DFT results

With DFT-PBE, we obtain for Co3Cu2 (space group P3m1) (+1% biaxial strain in the (0001) plane) a lattice constant a of 2.530 Å, a lattice parameter c of 20.67 Å, a crystallographic density Dx of 8.808 g/cc, an average distance from each atom to its closest neighbor of 2.483 Å, a minimum first-shell distance around Cu of 2.530 Å and a longest Cu bond length in the first coordination shell of 2.582 Å.
Calculations on Ta2NbVO10 (space group Pm) with DFT-PBE yield a lattice constant a of 3.957 Å, a lattice constant b of 3.805 Å, a lattice parameter c of 12.79 Å, a crystallographic density Dx of 5.742 g/cc, an average distance from each atom to its closest neighbor of 1.844 Å and a lattice parameter β (conventional cell) of 90.04 °.
Calculations on In2Ga2AlN5 (space group C2221) (-1% uniaxial strain along [010]) with DFT-PBE yield a lattice constant a of 4.718 Å, a lattice constant b of 23.50 Å, a lattice parameter c of 4.718 Å, a crystallographic density Dx of 5.918 g/cc, an average distance from each atom to its closest neighbor of 2.005 Å and a minimum first-shell distance around N of 1.920 Å.
Calculations on Ni3Ga2VO8 (space group R-3m) with PBE+U yield a lattice constant a of 5.893 Å and a lattice parameter c of 14.66 Å.
Calculations on W3MoSe4Te4 (space group Cm) (+1.6% biaxial strain in the (100) plane) with PBE+D3(BJ) yield a lattice constant a of 27.07 Å, a lattice constant b of 3.435 Å, a lattice parameter c of 5.945 Å, a crystallographic density Dx of 9.065 g/cc, an average distance from each atom to its closest neighbor of 2.605 Å and a minimum first-shell distance around Mo of 2.551 Å.
With PBE+D3(BJ), we obtain for delta-GaSe (space group P63mc) (-2.4% biaxial strain in the (0001) plane) a lattice constant a of 3.681 Å, a lattice parameter c of 32.24 Å, a crystallographic density Dx of 5.221 g/cc, an average distance from each atom to its closest neighbor of 2.444 Å, a minimum first-shell distance around Se of 2.449 Å and a longest Se bond length in the first coordination shell of 2.450 Å. Measurements on unstrained GaSe (4-layer polytype, P63mc) find a = 3.755, c = 31.99 Å (crystal structure determination). Measurements on unstrained GaSe (hexagonal (lamellar)) find a density of 5.01 g/cm³.
Calculations on YMoSe3 (space group P3m1) (-0.75% uniaxial strain along [11-20]) with PBE+D3(BJ) yield a lattice constant a of 3.949 Å, a lattice parameter c of 9.539 Å, a crystallographic density Dx of 5.466 g/cc, an average distance from each atom to its closest neighbor of 2.554 Å, a minimum first-shell distance around Y of 2.732 Å and a longest Y bond length in the first coordination shell of 2.896 Å.
Calculations on ordered Cd0.25Zn0.75S (space group P3m1) with DFT-PBEsol yield a lattice constant a of 3.858 Å, a lattice parameter c of 25.49 Å, a crystallographic density Dx of 4.415 g/cc, an average distance from each atom to its closest neighbor of 2.339 Å, a minimum first-shell distance around S of 2.308 Å and a longest S bond length in the first coordination shell of 2.508 Å.